Simulation summary

When scandium thallium sulfide (ScTlS2) (P63/mmc, No. 194) is calculated with PW91 (remark: doubtful), the CBM effective mass is 1.42 mₑ.
We ran DFT (LDA) on ZnMnTe2 (Pmmm) (+1.5% biaxial strain in the (010) plane) and found that its net magnetic moment μ is 0.0 μ_B/atom.
We ran DFT (PBE) on Ni3AgAl4 intermetallic (Cmmm, No. 65) and found that its average DOS within approximately ±0.2 eV of the Fermi level is 0.325 states/eV per atom.
We ran WC on Pb2TeS (P4/mmm) (at 1 GPa) and found that its cell volume per atom is 30 Å^3/atom.
We ran PET-OMat-S (machine-learned potential) on ZrTaCu2 intermetallic (Pmma, No. 51) and found that its modulus of rigidity (Hill average) is 37.98 GPa and its Hill-averaged Young's modulus is 104.6 GPa.
We ran MACE-MPA-0 (machine-learned potential) on CuFe (R-3m) and found that its cell volume per atom is 12 Å^3/atom.
We ran DFT (LDA) on ordered Sn0.25Ge0.75 (R3m, No. 160) (-1.5% axial strain in the [11-20] direction) and found that its average DOS within approximately ±0.2 eV of the Fermi level is 0.040 states/eV per atom, its energy relative to the unstrained structure is 1.821 meV per atom and its uniaxial stress σ (positive in tension) is -1.581 GPa.
When calcium cadmium zinc oxide (CaCdZn2O4) (Amm2, No. 38) (-1.5% equibiaxial strain in (010)) is calculated with hybrid DFT (HSE06), the calculated minimum direct band gap is 2.361 eV.
We ran DFT (PBEsol) on ordered LiCl0.75Br0.25 (C2/m, No. 12) (+1.2% equibiaxial strain in (010)) and found that its energy relative to the unstrained structure is 0.884 meV per atom and its avg. in-plane stress (+ = tension) is 0.815 GPa.
We ran PBEsol0 on antifluorite dipotassium selenide and found that its calculated minimum direct band gap is 3.677 eV.
When ordered NbW0.5Mo0.5 (Pmm2, No. 25) (-1% equibiaxial strain in (001)) is calculated with DFT (PBE), the cell parameter a is 3.195 Å, the b-axis length is 4.521 Å, the c lattice constant is 9.271 Å, the theoretical density is 11.55 g/cm3, the average distance from each atom to its closest neighbor is 2.759 Å and the distance from niobium to the closest atom in its first coordination shell is 2.768 Å.
In the lab, MgSiN2 (Pna21) shows a = 5.271, b = 6.469, c = 4.984 Å (10 K, time-of-flight neutron powder diffraction, on the paper's own axes) and a density of 3140 kg/m³ (ceramic, 300 K). When orthorhombic magnesium silicon nitride (Pna21, No. 33) is calculated with DFT (PBEsol), the cell parameter a is 5.276 Å, the b-axis length is 6.472 Å, the c lattice constant is 4.994 Å, the theoretical density is 3.132 g/cm3, the average distance from each atom to its closest neighbor is 1.827 Å and the distance from magnesium to the closest atom in its first coordination shell is 2.070 Å.
We ran DFT (PBE) on barium cadmium arsenide (Ba3Cd2As4) (C2/m, No. 12) (-3.6% axial strain in the [010] direction) and found that its first-shell Cd bond distance (max.) is 2.876 Å and its strain averaged over the two transverse directions is 1.081 %.
Experiment gives ZrH (P42/mmc) at ambient pressure a volume of 13.01 Å³/atom (diffraction). We ran DFT (LDA) on gamma-zirconium monohydride (P42/mmc, No. 131) (under an applied pressure of 6 GPa) and found that its cell volume per atom is 12 Å^3/atom.
We ran WC on aluminum indium nitride (Al2InN3) (Immm, No. 71) and found that its calculated electronic band gap is 2.3 eV.
We ran DFT (PBE) on Ni6MgAlC2 (P4/mmm) (at 15 GPa) and found that its average DOS within approximately ±0.2 eV of the Fermi level is 0.512 states/eV per atom.
We ran DFT (PBE) on NbAl2 intermetallic (I4/mmm, No. 139) and found that its cell volume per atom is 17 Å^3/atom.
Experiment gives LiF (Fm-3m) at ambient pressure a volume of 8.17 Å³/atom (diffraction). When B1 lithium fluoride (under an applied pressure of 5 GPa) is calculated with DFT (LDA), the cell volume per atom is 7 Å^3/atom.
We ran DFT (PBEsol) on strontium niobium zirconium oxide (Sr2NbZrO6) (I4/m, No. 87) and found that its theoretical density is 5.672 g/cm3, its average distance from each atom to its closest neighbor is 2.143 Å, its cell parameter a is 5.698 Å, its c lattice constant is 8.212 Å and its mean distance between the niobium site and the 6 closest atoms is 2.014 Å.
We ran DFT (PBEsol) on a two-dimensional structure of NbWSe3S (strained +3.2% along both in-plane axes) and found that its average DOS within approximately ±0.2 eV of the Fermi level is 0.509 states/eV per atom, its energy relative to the unstrained structure is 25.36 meV per atom and its average in-plane stress (tensile positive) is 3.942 N/m.
When Y2Sc5N7 (R-3m) (+2% biaxial strain in the (0001) plane) is calculated with DFT (LDA), the out-of-plane strain ε_⊥ for the (0001) orientation is -1.016 %.
When BiFeO3 (R3m) is calculated with DFT (PBE), the heat of formation is -1.2 eV atom⁻¹.
When Ba2BiTaO6 (P4/mmm) (at 7.5 GPa) is calculated with PET-OMat-S (machine-learned potential), the cell volume per atom is 15 Å^3/atom.
We ran GFN1-xTB (tight binding) on ordered PbS0.25Se0.5Te0.25 (R3m, No. 160) (-1% equibiaxial strain in (0001)) and found that its cell volume per atom is 26 Å^3/atom.
When In2Si2O7 (C2/m) (+2% biaxial strain in the (001) plane) is calculated with DFT (PBE), the energy relative to the unstrained structure is 5.800 meV per atom and the avg. in-plane stress (+ = tension) is 3.664 GPa.
When InGa2BN4 (P3m1, No. 156) is calculated with PET-MAD-S 1.6 (machine-learned potential), the heat of formation is -0.3 eV atom⁻¹.
We ran MACE-MPA-0+D3(BJ) (machine-learned potential) on GaAl2BN4 (Pm, No. 6) and found that its heat of formation is -1.1 eV atom⁻¹.
We ran r2SCAN+rVV10 on B2 MgAg (Pm-3m) (at 12 GPa) and found that its average DOS within approximately ±0.2 eV of the Fermi level is 0.245 states/eV per atom, its average electron speed at the Fermi level is 13.61 10⁵ m/s, its free-carrier plasma energy averaged over all directions is 9.041 eV and its ⟨ρλ⟩ (orientational average) is 8.608 10⁻¹⁶ Ω m².
We ran PET-OMat-S (machine-learned potential) on TiWRuPt intermetallic (P4mm, No. 99) and found that its heat of formation is -0.3 eV atom⁻¹.
We ran PBE+D3(BJ) on tungsten vanadium sulfide (WVS4) (P-6m2, No. 187) and found that its heat of formation is -1.0 eV atom⁻¹.
When SrCaNCl (R3m, No. 160) (+2.4% equibiaxial strain in (0001)) is calculated with DFT (PBE), the static dielectric constant is 17.
When HfZrCN (R3m) is calculated with DFT (r2SCAN), the cell volume per atom is 12 Å^3/atom.